Computed values

| formula | symmetry | case | method | remark | result | measured |
|---|---|---|---|---|---|---|
| C40 VSi2 | P6422 | - | HSEsol | - | net magnetic moment 0.12 μB per atom | - |
| Pd2Al | Pnma | - | MACE-MPA-0 (a learned potential that was trained on PBE), at its own relaxed structure and not DFT's | - | volume 14.8 Å³ per atom | - |
| rocksalt YbP | - | - | revPBE | - | formation energy -1.14 eV per atom | - |
| D022 Ni3V | I4/mmm | - | r2SCAN-L | - | spin moment of V 0.00 μB; spin moment of Ni 0.00 μB | - |
| chalcopyrite InCuTe2 | - | after r2SCAN+rVV10 structural relaxation | LC-ωPBE | - | computed band gap 5.23 eV | band gap 0.95 eV |
| Li2SO4·H2O | P21 | - | r2SCAN+D3 | of the electrons alone, at long wavelengths | refractive index 1.49; birefringence 0.0343 | refractive index 1.4676 (single crystal, at 1709 nm, greatest principal value, 298 K), size of the birefringence 0.025 (single crystal, at 532 nm) |
| LiNb3O8 | P21/c | - | HSE | - | volume 11.4 Å³ per atom | volume 11.40 Å³/atom (diffraction) |
| yttrium boride YB6 | Pm-3m | - | HSE | - | bulk modulus 181 GPa | bulk modulus 165.9 GPa (cubic CaB6-type, 300 K, synchrotron X-ray diffraction in diamond anvil cell) |
| cobalt titanium oxide CoTiO3 | R-3 | structure optimized with r2SCAN+U | r2SCAN+U with independent particles and G0W0's gap, where absorption reaches 1 per μm | - | computed optical gap 2.58 eV | band gap 2.36 eV (powder, UV-vis absorption) |
| Al2ZnO4 spinel | - | at the r²SCAN equilibrium geometry | LC-ωPBE | - | computed band gap 11.64 eV | - |
| marcasite RuP2 | - | - | r²SCAN | - | formation energy -0.69 eV per atom | - |
| Cu3SbSe4 | I-42m | - | r²SCAN | - | isotropic shear modulus 23.7 GPa; isotropic Young's modulus 63.4 GPa; isotropic Poisson's ratio 0.338; elastic constant C11 85.7 GPa; elastic constant C12 55.6 GPa; elastic constant C13 55.4 GPa | shear modulus 19 GPa (298 K), Young's modulus 53 GPa (298 K), Poisson's ratio 0.3 (polycrystal, 96.6% dense, 295 K, from measured sound velocities) |
| zincblende BP | F-43m | - | B3LYP | - | elastic constant C33 356 GPa; elastic constant C44 194 GPa; elastic constant C66 194 GPa | C44 160 GPa (zincblende, 298 K, Brillouin scattering) |
| cesium cadmium tin selenide Cs2CdSn3Se8 | P212121 | - | revPBE | it relaxed far from the starting structure | computed band gap 1.53 eV | band gap 2.16 eV (orthorhombic) |
| perovskite ZrBaS3 | Pnma | - | HSE | - | formation energy -2.04 eV per atom | - |
| cubic Sb2O3 | - | - | PBE+D3 | - | volume 17.1 Å³ per atom | volume 17.17 Å³/atom (diffraction) |
| spinel Cr2MgO4 | - | - | r²SCAN | - | lattice constant a 8.332 Å | a = 8.333 Å (picrochromite, spinel, 299 K, X-ray diffraction) |
| spinel CdCr2Se4 | Fd-3m | - | LDA | - | isotropic shear modulus 26.9 GPa; isotropic Young's modulus 72.7 GPa; isotropic Poisson's ratio 0.354; elastic constant C11 108 GPa; elastic constant C12 70.8 GPa; elastic constant C13 70.8 GPa | - |
| chalcopyrite CuInS2 | I-42d | - | r²SCAN | - | volume 21.2 Å³ per atom | volume 21.04 Å³/atom (diffraction) |
| Pb2NbO8Se2Cl | P21 | - | r2SCAN+rVV10 | - | formation energy -1.61 eV per atom | - |
| matlockite-type BiOCl | - | - | r2SCAN+D4 | without LO-TO splitting | highest zone-center phonon frequency 487 cm⁻¹ | - |
| α-MoO3 | Pnma | - | HSEsol | the highest of several in any direction | LO phonon at Γ 1112 cm⁻¹ | - |
| Ba3GeS5 | Pnma | - | GGA-PBEsol | - | volume 26.6 Å³ per atom | volume 27.49 Å³/atom (296 K, diffraction) |
| SrHI3O9 | P21/c | - | SCAN | - | volume 14.7 Å³ per atom | - |